| crystal | space group | system | theory | remark | volume per atom [Å3/atom] | lab value |
|---|---|---|---|---|---|---|
| Cd2Mg2S3Se | Cm | - | PBEsol | - | 24.5 | - |
| ScBi2FeO6 | R3 | -0.5% (0001) biaxial strain | CHGNet 0.3.0 (machine-learned potential) | - | 13.4 | - |
| K2TaNbO6 | Pm | - | MACE-MPA-0 (machine-learned potential) | - | 13.4 | - |
| Ni6SiTe2 | I4mm | - | PET-OMat-S (machine-learned potential) | - | 14.4 | - |
| alpha-cristobalite silicon(IV) oxide | - | - | BKS (force field) | - | 13.2 | volume = 14.40 Å³/atom (338 K, diffraction) |
| In5Al2P2As5 | R3m | +1% uniaxial strain parallel to [0001] | GFN1-xTB (tight binding) | - | 25.5 | - |
| Hf2ZrTiO8 | P-42m | -1% (001) biaxial strain | LDA | - | 10.2 | - |
| NiCu2Zn | P4/mmm | -0.8% (001) biaxial strain | PBEsol | - | 11.4 | unstrained NiCu2Zn (P4/mmm): volume = 12.01 Å³/atom (diffraction) |
| WMoO6 | P21/m | P21/m chemical order, 33% hetero-pairs | rev-vdW-DF2 | - | 12.7 | - |
| Cs4ZnHgCl8 | Pm | - | SevenNet-l3i5 (machine-learned potential) | doubtful: it relaxed to a cell whose proportions differ from the given one's by over 8% | 39.3 | - |
| KScHf2O6 | Pmm2 | - | PBEsol | - | 13.8 | - |
| Cs2LiInCl6 | Fm-3m | - | PBE | - | 28.8 | Cs2LiInCl6 (R-3m): volume = 28.02 Å³/atom (diffraction) |
| NiAs-type titanium monoarsenide | - | +1.6% (0001) biaxial strain | PBEsol | - | 17.4 | - |
| trilithium tantalate | I4/mmm | - | PBEsol | - | 8.9 | Li3TaO4 (C2/c): volume = 9.39 Å³/atom (diffraction) |
| Ru4GeSi3 | R3 | - | PBE | - | 13.7 | - |
| ZrRuSi | P-62m | at 12 GPa | PBEsol | - | 14.8 | ZrRuSi (P-62m) at ambient pressure: volume = 15.78 Å³/atom (diffraction) |